Calculated properties

compound; space group; case; theory; remark; result; expt.
In3AlP2Bi2; R3m; on the lattice of In3AlP2Sb2; PBEsol; -; density of states within about 0.2 eV of the Fermi level 0.151 states/eV per atom; -
B2 RhAl; #221; at p = 2.5 GPa; r²SCAN; -; "density of states within about 0.2 eV of the Fermi level 0.247 states/eV per atom; mean Fermi velocity 6.101 10⁵ m/s"; -
GeSi₄C; #156; under biaxial strain of +1% in the (0001) plane; GFN1-xTB (tight binding); -; "density of states within about 0.2 eV of the Fermi level 0.038 states/eV per atom; energy relative to the unstrained cell 1.723 meV/atom; mean in-plane stress, positive in tension 1.604 GPa"; -
bcc Co; -; -; PBE; -; "density of states within about 0.2 eV of the Fermi level 1.396 states/eV per atom; mean Fermi velocity 3.496 10⁵ m/s; spin polarisation near the Fermi level -78.94 %; largest spin moment on one atom 1.791 μB; energy relative to the hcp structure 75.93 meV/atom"; Co (Im-3m): ordered moment = 1.7 μB (film, for Co)
Ge₇C; #38; -; PW91; -; density of states within about 0.2 eV of the Fermi level 0.148 states/eV per atom; -
LuTaS₂Se₂; #6; using the InTaS₂Se₂ cell parameters; PBE+D3(BJ); doubtful; density of states within about 0.2 eV of the Fermi level 0.122 states/eV per atom; -
intermetallic PdPt; #123; using the NiPt cell parameters; PBE; -; "density of states within about 0.2 eV of the Fermi level 1.322 states/eV per atom; mean Fermi velocity 4.380 10⁵ m/s"; -
AuCrS2; P-3m1; -; RPBE; doubtful; "density of states within about 0.2 eV of the Fermi level 0.126 states/eV per atom; spin polarisation near the Fermi level 68.71 %"; -
SnSiGe₂; #160; -; RPBE+SOC; -; density of states within about 0.2 eV of the Fermi level 0.048 states/eV per atom; -
cobalt telluride CoTe; #194; -; LDA; doubtful; "density of states within about 0.2 eV of the Fermi level 0.836 states/eV per atom; mean Fermi velocity 3.210 10⁵ m/s"; -
L11 NiCu; R-3m; -; PBEsol; doubtful; density of states within about 0.2 eV of the Fermi level 0.856 states/eV per atom; -
Sn₂VSe₃Te₃; #156; -; LDA; -; "density of states within about 0.2 eV of the Fermi level 0.868 states/eV per atom; largest spin moment on one atom 0.001 μB; spin polarisation near the Fermi level 42.83 %"; -
intermetallic NiAl; #221; using the PdAl cell parameters; PW91; -; "density of states within about 0.2 eV of the Fermi level 0.495 states/eV per atom; mean Fermi velocity 6.678 10⁵ m/s; largest spin moment on one atom 0.000 μB"; -
FeNiBAs; #6; at p = 6 GPa; PBEsol; -; "density of states within about 0.2 eV of the Fermi level 0.549 states/eV per atom; spin polarisation near the Fermi level -21.73 %; largest spin moment on one atom 0.792 μB"; -
L10 FePd; -; -; WC; -; "density of states within about 0.2 eV of the Fermi level 0.630 states/eV per atom; mean Fermi velocity 4.924 10⁵ m/s; spin polarisation near the Fermi level -56.01 %; largest spin moment on one atom 2.957 μB"; ordered moment = 3.01 μB (for Fe, extrapolated from room temperature to 0 K, by neutron diffraction)
thorium cobalt hydride ThCo₂H₂; #191; -; MS2; -; density of states within about 0.2 eV of the Fermi level 0.648 states/eV per atom; -
palladium cobalt nickel oxide PdCo₂NiO₄; #10; under biaxial strain of -0.75% in the (100) plane; optB88-vdW; doubtful; density of states within about 0.2 eV of the Fermi level 0.232 states/eV per atom; -
Rh2CdSn; Fm-3m; -; WC; -; "density of states within about 0.2 eV of the Fermi level 0.614 states/eV per atom; mean Fermi velocity 3.791 10⁵ m/s"; -
zirconium titanium vanadium nitride ZrTiVN₃; #156; -3% (112̄0) biaxial strain, out-of-plane dimension fixed; PBEsol; -; "density of states within about 0.2 eV of the Fermi level 0.461 states/eV per atom; energy relative to the unstrained cell 41.91 meV/atom; mean in-plane stress, positive in tension -24.43 GPa"; -
gamma-TiAl; -; ε_[100] = -2%, uniaxial; PBEsol; -; "density of states within about 0.2 eV of the Fermi level 0.898 states/eV per atom; mean Fermi velocity 3.759 10⁵ m/s; energy relative to the unstrained cell 4.064 meV/atom; uniaxial stress, positive in tension -3.592 GPa"; -
intermetallic W₇Mo; #115; ε_[110] = -3%, uniaxial; TPSS; -; density of states within about 0.2 eV of the Fermi level 0.344 states/eV per atom; -
intermetallic LiIn; #221; -; PBEsol; -; "density of states within about 0.2 eV of the Fermi level 0.291 states/eV per atom; mean Fermi velocity 12.38 10⁵ m/s; energy relative to the Fd-3m structure 2.80 meV/atom"; -
ZrTaVSi6; P2; -; PBE; -; density of states within about 0.2 eV of the Fermi level 0.278 states/eV per atom; -
NbSe2; -; sheet; optB88-vdW; -; density of states within about 0.2 eV of the Fermi level 0.953 states/eV per atom; -